formula, symmetry, case, functional, remark, top optical phonon [cm-1], measured
LuCuO2, R-3m, -1% biaxial strain in the (10-10) plane, HSE06, without LO-TO splitting, 701, -
orthorhombic MgSiN₂, "Pna2₁, orthorhombic", "(001) biaxial strain, ε = +0.8%", PBEsol, without LO-TO splitting, 941, "unstrained MgSiN2 (wurtzite-derived orthorhombic, Pna21): highest zone-centre phonon 1026 cm⁻¹ (powder, Raman)"
full-Heusler TiFe2Ge, Fm-3m, on the lattice of TiFe2Si, PBEsol, without LO-TO splitting, 325, -
In₂SSe₂, "I4₁md, tetragonal", -, r2SCAN, without LO-TO splitting, 343, -
Ag3CuCl4, I-42m, +1.2% biaxial strain in the (100) plane, GFN1-xTB (tight binding), without LO-TO splitting, 246, -
TaNb2VN4, Pmm2, -, PET-OMAD-S (machine-learned potential), without LO-TO splitting, 610, -
ordered In₀.₅Al₀.₅As₀.₂₅Sb₀.₇₅, "Pmm2, orthorhombic", -, PET-OMat-S (machine-learned potential), without LO-TO splitting, 314, -
LaCo₂Ge₂, "I4/mmm, tetragonal", -, optB88-vdW, without LO-TO splitting, 275, -